| crystal | space group | case | method | remark | calculated band gap [eV] | lab value |
|---|---|---|---|---|---|---|
| ZrSe2I2 | C2/m, No. 12 | +2% biaxial strain in the (001) plane, other dimensions held | evGW@r2SCAN | - | 2.66 | - |
| Hf2ZrS3Se3 | P3m1, No. 156 | at 2 GPa | SG4 | doubtful: the gap is so narrow that the bands may be crossed or inverted | 0.09 | - |
| B20 CoGe | P2_13, No. 198 | - | HSE06 hybrid DFT | - | 0.00 | band gap 0 eV (metallic, no gap) |
| RbNaS | P4/nmm, No. 129 | +1% uniaxial strain along [001] | HSE06@PBE | - | 3.43 | - |
| LaNi4Zn | Cmmm | - | DFT-LDA | - | 0.00 | - |
| SiC | Cmmm, No. 65 | at 3 GPa | HSEsol | - | 0.00 | SiC (α (mainly 6H), P63mc) at ambient pressure: band gap 2.86 eV (298 K) |
| LiVO2 | P63/mmc | - | HSE06 hybrid DFT | - | 1.56 | - |
| Mg2ZrO4 | Imma, No. 74 | - | HSE06 hybrid DFT | - | 5.51 | - |
| MgCrH6 | R-3, No. 148 | - | PBEsol+DMFT | - | 0.00 | - |
| TiNbPtAl5 | Pmm2, No. 25 | - | HISS | - | 0.00 | - |
| ZnGa2Te4 | P-42m, No. 111 | on the lattice of ZnAl2Te4 | LDA (VWN) | - | 0.55 | unstrained ZnGa2Te4 (defect chalcopyrite, I-4): band gap 1.35 eV (298 K, structure assignment uncertain) |
| HfPd5 | Cmmm, No. 65 | on the lattice of VPd5 | r2SCAN meta-GGA | - | 0.00 | - |
| SrMgAg2Si2 | P-3m1 | - | HSE06 hybrid DFT | - | 0.00 | - |
| KNaYScTe4 | P2/m, No. 10 | - | HSE06 hybrid DFT | - | 1.70 | - |
| Cs2KAlH6 | Fm-3m, No. 225 | - | DD-RSH-CAM | - | 5.03 | - |
| TiZr2S6 | C2/m, No. 12 | - | HSE06+D3(BJ) | - | 0.98 | - |